Computed values

Calculations on trigonal BaZnO2 [P3121] with r²SCAN yield a bulk modulus of 93 GPa.
Calculations on Na2RuONBr5 [Pmn21] (no spin) with r2SCAN+rVV10 yield a bulk modulus of 16 GPa.
Calculations on monoclinic Cs2NaSbS4 [C2] with r2SCAN+rVV10 yield a bulk modulus of 14 GPa.
Calculations on NaTi3N4 [C2/m] with r²SCAN yield a bulk modulus of 213 GPa.
With r²SCAN, we obtain for monoclinic Na5H(OH)4 [Cm] a bulk modulus of 34 GPa.
Calculations on monoclinic Na3SbO4 [P2/c] with r²SCAN yield a bulk modulus of 78 GPa.
Calculations on cubic ThB6 [Pm-3m] with r²SCAN yield a bulk modulus of 204 GPa.
Calculations on tetragonal YNi4B4 [P42/nmc] with r²SCAN yield a bulk modulus of 220 GPa.
With r²SCAN, we obtain for trigonal Li3TmZn5 [P-3m1] a bulk modulus of 58 GPa.
With r2SCAN+rVV10, we obtain for monoclinic ordered Na0.5Li0.5N3 [C2/m] a bulk modulus of 35 GPa.
With r²SCAN, we obtain for KBF4 [I-42m] a bulk modulus of 20 GPa.
Calculations on InAlMoO6 [P321] with r2SCAN+U yield a bulk modulus of 191 GPa.
Calculations on trigonal Li2ZrF6 [P-31m] with r²SCAN yield a bulk modulus of 66 GPa.
With r²SCAN, we obtain for tetragonal HgAu2O4 [I41/a] a bulk modulus of 112 GPa.
Calculations on hexagonal NbNi5Ga4 [P63/mmc] with r²SCAN yield a bulk modulus of 183 GPa.
With r²SCAN, we obtain for orthorhombic perovskite TmRhO3 a bulk modulus of 213 GPa.
With r²SCAN, we obtain for orthorhombic SrPtO3 [Cmcm] a bulk modulus of 163 GPa.
Calculations on SrAlSi3 [I4mm] with GGA-PBEsol yield a bulk modulus of 72 GPa.
Calculations on LiCuAl5 [P4/mmm] with r²SCAN yield a bulk modulus of 82 GPa.
With r²SCAN, we obtain for orthorhombic Li2Si2O5 [Pbcn] a bulk modulus of 76 GPa.
Calculations on trigonal PdCuSn2 [P-3m1] with r²SCAN yield a bulk modulus of 104 GPa.
Calculations on TiMoO2(PO4)2 [P4/n] with r2SCAN+rVV10 yield a bulk modulus of 70 GPa.
Calculations on high-temperature monoclinic BiPO4 with r²SCAN yield a bulk modulus of 61 GPa. In experiments on BiPO4 (P21/c), the bulk modulus is 117 GPa (high-pressure powder X-ray diffraction).
With r2SCAN+rVV10, we obtain for tetragonal CsCl2F [P4/mmm] a bulk modulus of 22 GPa.
With r²SCAN, we obtain for cubic Pb2Sm2O7 [Fd-3m] a bulk modulus of 157 GPa.
Calculations on rhombohedral Li4ZnP2 [R3m] with r²SCAN yield a bulk modulus of 54 GPa.
Calculations on tetragonal CaZn12 [I4/mmm] with r²SCAN yield a bulk modulus of 81 GPa.
Calculations on tetragonal SrAl2O4 [I-4] with r²SCAN yield a bulk modulus of 75 GPa.
Calculations on monoclinic Sn5SiO4(PO4)2 [Cc] with r2SCAN+rVV10 yield a bulk modulus of 20 GPa.
Calculations on antiperovskite Ba3SnO [Pm-3m] with r²SCAN yield a bulk modulus of 41 GPa.
With r²SCAN, we obtain for tetragonal SrAuSi3 [I4mm] a bulk modulus of 90 GPa.
Calculations on cubic LiRaF3 [Pm-3m] with r²SCAN yield a bulk modulus of 76 GPa.